Calculated properties

crystal; space group; case; method; volume [Å³ per atom]; observed
MoHfS4; P-6m2, no. 187; -; DFT-LDA; 19; -
rhombohedral Al4C3; R-3m; -; GGA-PBE; 12; volume = 11.42 Å³/atom (diffraction)
beta-Ge3N4; P63/m; -; PET-OMAD-S+D3(BJ) (machine-learned potential); 12; -
SrFe2ZrO6; Imm2, no. 44; -; GGA-PBEsol; 11; -
zinc-blende NiN; -; -; PET-OMat-S (machine-learned potential); 10; -
cubic CsGeBr3; -; -; DFT-LDA; 32; -
Sn2Si3Ge5; R3m; -1.5% uniaxial strain along [0001]; GGA-PBE; 25; -
Zr2CN; P4/mmm; +1.5% uniaxial strain along [001]; DFT-LDA; 12; -
Mg2GaVP4; I-4, no. 82; under biaxial strain of -1% in the (100) plane; PET-OMAD-S (machine-learned potential); 22; -
Zn4GeSi3As8; P-4, no. 81; -; MACE-MPA-0+D3(BJ) (machine-learned potential); 22; -
Fe5B2Si; I4/mcm, no. 140; -; PET-OMat-S (machine-learned potential); 10; -
In3AlP2As2; Cm, no. 8; under biaxial strain of +2% in the (001) plane; PET-OMat-S (machine-learned potential); 27; -